DFT results

WMn₃O₆ (R-3) / PBEsol+U (remark: not the ground state) / largest on-site spin moment 4.587 μB [experimental value: WMn3O6 (Ni3TeO6-type, R3): ordered moment = 4.2 μB (for Mn, 5 K, neutron powder diffraction)]
Al₂₆TeP₂₇ (F-43m) / r²SCAN (remark: doubtful) / largest on-site spin moment 0.047 μB
cesium hexabromouranate(IV) (Fm-3m) / PBEsol+U+SOC / largest on-site spin moment 1.594 μB / magnitude of the largest atomic orbital magnetic moment 3.616 μB
Cu₂Y₃GdO₈ (Amm2) / r²SCAN / largest on-site spin moment 6.909 μB
SnZr₂HfSe₈ (P-3m1), Nb substituting for Hf, 1 in 4 / r²SCAN / largest on-site spin moment 0.700 μB
MoGd₆O₁₂ (R-3) / r²SCAN / largest on-site spin moment 6.745 μB
LiTbSe2 (R-3m), (11-20) surface, 4.0 Å film / r²SCAN / largest on-site spin moment 5.961 μB
GdCsTe₄ (P4/nbm), (100) slab, 6.8 Å film / PBEsol+U+SOC / largest on-site spin moment 6.875 μB / magnitude of the largest atomic orbital magnetic moment 0.002 μB
europium(II) hydride (Pnma), (001) slab, 3.5 Å film / BEEF-vdW / largest on-site spin moment 6.636 μB
MoCs₂F₆ (P-3m1), Ba substituting for Cs, 1 in 6 / r²SCAN (remark: doubtful: the cell's symmetry or starting geometry may have kept it from a lower structure) / largest on-site spin moment 1.479 μB
Mn₂GaLiO₆ (R3) / GAM / largest on-site spin moment 3.085 μB
CuCsC₂ (P4₂/mmc), neutral C vacancy, 32-atom cell / r²SCAN (remark: doubtful: differences from other cells or methods may come from unequal k-meshes, smearings or other settings) / largest on-site spin moment 1.065 μB
CdNi₄Sc (F-43m), Co substituting for Ni, 1 in 16 / GGA-PBEsol (remark: doubtful: two programs disagree under PBEsol) / largest on-site spin moment 0.648 μB
UCu2P2O10 (C2/m) / GGA-PBEsol / largest on-site spin moment 0.611 μB
Ga2MnWO8 (Cmmm), (010) surface, 10.0 Å film / r²SCAN / largest on-site spin moment 2.651 μB
lithium magnesium nitride (F-43m), neutral N vacancy, 48-atom cell / mBEEF / largest on-site spin moment 0.012 μB
CoCdOS (P4/nmm), (100) slab, 11.2 Å film / HISS / largest on-site spin moment 2.577 μB
rhombohedral chromium trichloride, 2D form, 2 layers / vdW-DF-cx / largest on-site spin moment 2.955 μB
VY₂O₅ (C2/c) / r²SCAN / largest on-site spin moment 0.754 μB
cobalt(II) hexafluoroantimonate (P-1), 2D form, 2 layers / rVV10 / largest on-site spin moment 2.646 μB
NiWO4 (P21/c) / PBEsol+U / largest on-site spin moment 1.701 μB [experimental value: NiWO4 (P2/c): ordered moment = 2.25 μB (single crystal, for Ni, single-crystal neutron diffraction)]
RhCs₄O₄ (C2/m), (010) slab, 9.9 Å film / r²SCAN / largest on-site spin moment 1.452 μB
Mg3V2O8 (Cmce), Cr substituting for Mg (site 1 of 2), 1 in 6 / GGA-PBEsol (remark: doubtful: differences from other cells or methods may come from unequal k-meshes, smearings or other settings) / largest on-site spin moment 2.683 μB
monocalcium aluminate (P2₁/m), Nb substituting for Al (site 2 of 2), 1 in 8 / vdW-DF-cx (remark: doubtful: differences from other cells or methods may come from unequal k-meshes, smearings or other settings) / largest on-site spin moment 1.260 μB
Rb₄HCl₂Br (P2/m), neutral Rb vacancy (next to 2 Br, 3 Cl and 1 H), 32-atom cell / TASK (remark: doubtful: differences from other cells or methods may come from unequal k-meshes, smearings or other settings) / largest on-site spin moment 0.137 μB
melilite-type CuBa₂Ge₂O₇, (100) slab, 4.2 Å film / HISS / largest on-site spin moment 0.751 μB
Ag₆Rb₆SbSe₁₇ (C2) / r²SCAN+D4 / largest on-site spin moment 0.290 μB
Sc2MnTeO8 (Cmmm) / r²SCAN / largest on-site spin moment 2.651 μB
potassium tetrabromoplatinate (P4/mmm), Se substituting for Br, 1 in 16 / HSE (remark: doubtful: the result may have an error that comes from the set-up or the analysis) / largest on-site spin moment 0.404 μB
Ti3In (Fm-3m), (110) surface, 6.9 Å film / v2-sregTM (remark: doubtful: the cell's symmetry or starting geometry may have kept it from a lower structure) / largest on-site spin moment 1.197 μB
AgNCO (P2₁/m), W substituting for Ag, 1 in 8 / r²SCAN+D3(BJ) / largest on-site spin moment 2.213 μB
ZnAgCr₄Te₈ (F-43m) / HISS / largest on-site spin moment 3.472 μB